{"formula": "MgCd2HgTe4", "sg": "Pm", "xc": "DFT-PBEsol", "calculated maximum gap around the Fermi energy [eV]": 0.483, "calculated E_LUMO − E_HOMO [eV]": 0.483}
{"formula": "Cd8S7Se", "sg": "P3m1", "case": "neutral S vacancy (site 5 of 7), 48-atom cell", "xc": "HSE12", "calculated maximum gap around the Fermi energy [eV]": 2.235, "calculated E_LUMO − E_HOMO [eV]": 2.235}
{"formula": "CsLaCdTe3", "sg": "Cmcm", "case": "neutral tellurium vacancy (5-fold site), 36-atom supercell", "xc": "B1WC", "calculated maximum gap around the Fermi energy [eV]": 2.173, "calculated E_LUMO − E_HOMO [eV]": 2.173}
{"formula": "RbAuI4O12", "sg": "P1", "case": "neutral oxygen vacancy (site 3 of 6), 36-atom supercell", "xc": "WC", "calculated maximum gap around the Fermi energy [eV]": 1.610, "calculated E_LUMO − E_HOMO [eV]": 1.610, "experiment": "undoped RbAuI4O12 (C2): band gap = 2.5 eV"}
{"formula": "Sr2CdAs2", "sg": "Cmc2_1", "xc": "HISS", "calculated maximum gap around the Fermi energy [eV]": 1.532, "calculated E_LUMO − E_HOMO [eV]": 1.532}
{"formula": "IrSnSe", "sg": "P21/c", "case": "As substituting for Sn, 1 in 12", "xc": "DFT-HSE06", "calculated maximum gap around the Fermi energy [eV]": 0.506, "calculated E_LUMO − E_HOMO [eV]": 0.000}
{"formula": "ZrNb3O6", "sg": "R-3", "case": "scandium substituting for zirconium, on 1 of 4 sublattice sites", "xc": "DFT-PBEsol", "remark": "doubtful: the moment doesn't fit the electron count, so bands are partly filled on this k-mesh", "calculated maximum gap around the Fermi energy [eV]": 0.913, "calculated E_LUMO − E_HOMO [eV]": 0.000}
{"formula": "Ga3AlSe3S", "sg": "P3m1", "case": "chlorine substituting for selenium (site 6 of 6), on 1 of 18 sublattice sites", "xc": "r²SCAN+rVV10", "calculated maximum gap around the Fermi energy [eV]": 0.955, "calculated E_LUMO − E_HOMO [eV]": 0.000}
{"formula": "Sb2Se2Te", "sg": "R-3m", "xc": "HSE06+D3(BJ)", "calculated maximum gap around the Fermi energy [eV]": 0.761, "calculated E_LUMO − E_HOMO [eV]": 0.761}
{"formula": "Cs4RbCuSb2", "sg": "R-3m", "case": "neutral antimony vacancy, 32-atom supercell", "xc": "DFT-PBEsol", "remark": "doubtful: the moment doesn't fit the electron count, so bands are partly filled on this k-mesh", "calculated maximum gap around the Fermi energy [eV]": 0.635, "calculated E_LUMO − E_HOMO [eV]": 0.000}
{"formula": "Al2Ti2GeO9", "sg": "C2/m", "case": "neutral oxygen self-interstitial, 56-atom supercell", "xc": "DFT-HSE06", "calculated maximum gap around the Fermi energy [eV]": 4.013, "calculated E_LUMO − E_HOMO [eV]": 4.013}
{"formula": "WMoSe2Te2", "case": "atomically thin sheet", "xc": "DFT (LDA)", "calculated maximum gap around the Fermi energy [eV]": 1.180, "calculated E_LUMO − E_HOMO [eV]": 1.180}
{"formula": "boron disulfide", "sg": "P2_1/c", "xc": "rVV10", "calculated maximum gap around the Fermi energy [eV]": 2.235, "calculated E_LUMO − E_HOMO [eV]": 2.235}
{"formula": "1T-hafnium(IV) selenide", "case": "lead substituting for hafnium, on 1 of 9 sublattice sites", "xc": "DFT-HSE06", "calculated maximum gap around the Fermi energy [eV]": 0.823, "calculated E_LUMO − E_HOMO [eV]": 0.051, "experiment": "undoped HfSe2 (P-3m1): band gap = 1.1 eV"}
{"formula": "zinc-blende AlP", "sg": "F-43m", "case": "B substituting for Al, 1 in 27", "xc": "r²SCANh", "remark": "doubtful: the step to a band edge, which was taken from another method's bands, may not hold here", "calculated maximum gap around the Fermi energy [eV]": 2.390, "calculated E_LUMO − E_HOMO [eV]": 2.390, "experiment": "undoped AlP (F-43m): band gap = 2.5 eV (300 K)"}
{"formula": "wolframite indium orthoniobate", "xc": "DFT-HSE06", "calculated maximum gap around the Fermi energy [eV]": 4.837, "calculated E_LUMO − E_HOMO [eV]": 4.837}